First-principles data

1. Al$_3$Ga$_4$P$_7$ (Imm2, #44): LDA calculated maximum gap around the Fermi energy 1.518 eV, calculated occupied-unoccupied gap 1.518 eV
2. Bi$_2$AgRuO$_6$ (R3, #146): HSE calculated maximum gap around the Fermi energy 1.486 eV, calculated occupied-unoccupied gap 1.486 eV, highest spin magnetic moment among all atomic sites 1.745 μB
3. calcium fluorotitanate (C2/m, #12), Lu$_{\mathrm{Ca}}$ center, 1 in 4: GGA-PBEsol calculated maximum gap around the Fermi energy 4.838 eV, calculated occupied-unoccupied gap 0.000 eV
4. AgV$_2$O$_6$ (P$\bar{1}$, #2), Vac$_{\mathrm{Ag}}^{×}$ center, 36-atom cell: MS1 calculated maximum gap around the Fermi energy 1.183 eV, calculated occupied-unoccupied gap 0.000 eV
5. Sr2CaO3 (P-3m1): HSE calculated maximum gap around the Fermi energy 4.867 eV, calculated occupied-unoccupied gap 4.867 eV
6. Ag3CuIn4Te8 (P-4): r2SCAN+rVV10 calculated maximum gap around the Fermi energy 0.502 eV, calculated occupied-unoccupied gap 0.502 eV
7. Ga7AlP8 (Pm), neutral Ga vacancy (site 1 of 5), 32-atom cell: HSE calculated maximum gap around the Fermi energy 1.392 eV, total magnetization of the cell 3 μB, highest spin magnetic moment among all atomic sites 0.305 μB
8. Cd$_4$Mg$_2$Se$_3$Te$_3$ (Cm, #8), Zn$_{\mathrm{Mg}}$ center (next to 3 Se and 1 Te), 1 in 6: HSE calculated maximum gap around the Fermi energy 1.389 eV, calculated occupied-unoccupied gap 1.389 eV
9. bixbyite diindium trioxide (Ia$\bar{3}$, #206), W$_{\mathrm{In}}$ center (site 1 of 2), 1 in 16: HSE (remark: doubtful: the moment doesn't fit the electron count, so bands are partly filled on this k-mesh) calculated maximum gap around the Fermi energy 2.496 eV, calculated occupied-unoccupied gap 0.000 eV, total magnetization of the cell 2.75 μB, highest spin magnetic moment among all atomic sites 1.962 μB [observed: undoped In2O3 (cubic, Ia-3): band gap = 2.8 eV]
10. Li2FeAlO4 (Pmn21), neutral Li vacancy, 32-atom cell: HSE calculated maximum gap around the Fermi energy 2.692 eV, calculated occupied-unoccupied gap 0.337 eV, total magnetization of the cell 19 μB, highest spin magnetic moment among all atomic sites 4.117 μB
11. ordered WSe$_{1.5}$Te$_{0.5}$ (P1, #1): DD-r2SCANH calculated maximum gap around the Fermi energy 1.387 eV, calculated occupied-unoccupied gap 1.387 eV
12. Al5P2Sb3 (Imm2), neutral H interstitial, 30-atom cell: MGGAC calculated maximum gap around the Fermi energy 0.921 eV, calculated occupied-unoccupied gap 0.000 eV
13. Ni$_4$Zr$_3$Sb$_2$As$_2$ (Fmm2, #42), V$_{\mathrm{As}}^{×}$ center, 33-atom cell: GGA-PBEsol calculated maximum gap around the Fermi energy 0.353 eV, calculated occupied-unoccupied gap 0.000 eV
14. ordered Hf$_{0.75}$Ti$_{0.25}$O$_2$ (Pm, #6): HISS calculated maximum gap around the Fermi energy 4.720 eV, calculated occupied-unoccupied gap 4.720 eV
15. ZnCd$_7$Se$_5$Te$_3$ (Pm, #6), Cl$_{\mathrm{Se}}$ center (site 2 of 5), 1 in 10: r²SCAN calculated maximum gap around the Fermi energy 0.845 eV, calculated occupied-unoccupied gap 0.000 eV
16. B3 beryllium selenide, Ir$_{\mathrm{Be}}$ center, 1 in 27: HISS (remark: doubtful) calculated maximum gap around the Fermi energy 1.899 eV [observed: undoped BeSe (F-43m): band gap = 4.2 eV]
17. ZrHf$_2$Ba$_3$O$_9$ (P$\bar{3}$m1, #164), Nb$_{\mathrm{Hf}}$ center, 1 in 6: PBE0 (remark: doubtful: the run may have ended in a false, metastable or unconverged electronic or spin state) calculated maximum gap around the Fermi energy 4.271 eV, calculated occupied-unoccupied gap 0.000 eV, highest spin magnetic moment among all atomic sites 0.445 μB
18. Mg2Nb2O7 (P-1), neutral Mg-on-Nb antisite (6-fold site), 44-atom cell: DD-RSH-CAM calculated maximum gap around the Fermi energy 4.791 eV, calculated occupied-unoccupied gap 4.791 eV, total magnetization of the cell 3 μB, highest spin magnetic moment among all atomic sites 1.451 μB
19. LaCu2InO4 (P-3m1), neutral Cu-on-La antisite, 32-atom cell: HSEsol calculated maximum gap around the Fermi energy 1.194 eV, calculated occupied-unoccupied gap 1.194 eV, total magnetization of the cell 2 μB, highest spin magnetic moment among all atomic sites 0.873 μB
20. lead hafnium oxide (R3c, #161), Ag$_{\mathrm{Pb}}$ center, 1 in 6: GGA-PBEsol calculated maximum gap around the Fermi energy 2.814 eV, calculated occupied-unoccupied gap 0.000 eV [observed: undoped PbHfO3 (perovskite, Pbam): band gap = 3.4 eV (optical measurement)]
21. LaLiC$_2$O$_6$ (C2/c, #15), S$_{\mathrm{O}}$ center (site 3 of 3), 1 in 24: r2SCAN+D3(BJ) (remark: doubtful: the cell isn't fully relaxed) calculated maximum gap around the Fermi energy 4.245 eV, calculated occupied-unoccupied gap 4.245 eV
22. Ga$_2$SSe$_2$ (Imm2, #44), Se$_{\mathrm{S}}^{×}$ center, 45-atom cell: vdW-DF2 calculated maximum gap around the Fermi energy 1.075 eV, calculated occupied-unoccupied gap 1.075 eV
23. ordered Ga$_{0.6}$Al$_{0.4}$As (Cm, #8): GW (G0W0@PBEsol) calculated maximum gap around the Fermi energy 1.706 eV, calculated occupied-unoccupied gap 1.706 eV [observed: Ga0.6Al0.4As (alloy, F-43m): band gap = 1.92 eV (film, 296 K, band-edge photoluminescence peak energy, composition by AES)]
24. zinc cobaltite (I4$_1$/amd, #141), Ir$_{\mathrm{Co}}$ center, 1 in 8: HSE calculated maximum gap around the Fermi energy 2.171 eV, calculated occupied-unoccupied gap 2.171 eV [observed: ZnCo2O4 (Fd-3m): band gap = 1.3 eV (film, x-ray photoemission and absorption with optical spectroscopy)]